First-principles data

In2GaTeSe2 (Cm), -1% uniaxial strain along [100] / PET-OMat-S+D3(BJ) (machine-learned potential) / volume: 29.4 Å³ per atom
Mg6O5Se (C2/m) / MACE-MPA-0 (machine-learned potential) / shear modulus (Hill average): 61.55 GPa / Young's modulus (Hill average): 156.1 GPa / Poisson's ratio (Hill average): 0.268 / longitudinal speed of sound in a polycrystal: 7.262 km/s / transverse speed of sound in a polycrystal: 4.087 km/s / elastic Debye temperature: 600.7 K
trigonal elemental sulfur (No. 154), at 1.5 GPa / PBEsol+D3(BJ) / mean electron effective mass: 0.60 electron masses
spinel Ti2MgO4 / DFT (PBEsol) / theoretical band gap: 0.00 eV
trigonal Al2In4P3As3 (No. 156) / r2SCAN meta-GGA / theoretical band gap: 1.11 eV
La3AgN3 (P4/mmm) / rSCAN / density of states within about 0.2 eV of the Fermi level: 0.304 states/eV per atom
orthorhombic Ge3Se2S (No. 38), +1.6% biaxial strain in the (001) plane / DFT-LDA / theoretical band gap: 0.00 eV
orthorhombic WInN3 (No. 26), +3% biaxial strain in the (001) plane, other dimensions held / r2SCANh / theoretical band gap: 1.79 eV
TaMnNiRh (I-4m2), +1.5% uniaxial strain along [001] / DFT (PBEsol) / mean transverse strain: -0.548 %
tetragonal BaNaTeF (No. 129) / DFT (PBEsol) / formation energy: -2.23 eV per atom
tetragonal AuAgCo4Y6 (No. 139) / GAM (remark: doubtful) / formation energy: -0.07 eV per atom
monoclinic CoMnSi2 (No. 4) / SOGGA (remark: doubtful: it includes the strain energy of another functional's geometry) / formation energy: -0.71 eV per atom
monoclinic Mo2VO8 (No. 12), on the lattice of TaMo2O8 / DFT-LDA / density of states within about 0.4 eV of the Fermi level: 0.311 states/eV per atom / spin polarisation near the Fermi level: 44.53 % / largest spin moment on one atom: 0.656 μB
monoclinic Ga6PAs5 (No. 5) / DFT (PBEsol) / mean electron effective mass: 0.04 electron masses
tetragonal Y2SeO6 (No. 121), -3% biaxial strain in the (110) plane / GLLB-SC (remark: doubtful) / hole mass (harmonic mean over directions): 2.011 m_e
trigonal Zn2PbCaO2S2 (No. 156) / r2SCAN+rVV10 / mean electron effective mass: 0.31 electron masses
tetragonal La5BaO8 (No. 82) / DFT (PBEsol) / density of states within about 0.4 eV of the Fermi level: 0.494 states/eV per atom
rhombohedral Ru3Ti2Zr2N7 (No. 160) / HSE06 hybrid DFT / density of states within about 0.4 eV of the Fermi level: 0.117 states/eV per atom
Ag2AlGaO4 (R-3m) / GAM / bulk modulus: 126 GPa
tetragonal ordered Cd0.8Zn0.2S (No. 119) / r2SCAN meta-GGA / volume: 24.2 Å³ per atom
monoclinic ordered Mg2AgAu2In0.5Ga0.5 (No. 10) / DFT-LDA / density of states within about 0.4 eV of the Fermi level: 0.252 states/eV per atom
Ba2TiTaO6 (Fm-3m), at 3 GPa / WC / theoretical band gap: 0.00 eV
PdRu6Sn4 (P3m1), at 3 GPa / DFT-LDA / theoretical band gap: 0.00 eV
cubic inverse perovskite Ca3SiO / MACE-MPA-0 (machine-learned potential) / volume: 21.7 Å³ per atom [expt.: Ca3SiO (Pnma): volume = 20.98 Å³/atom (diffraction)]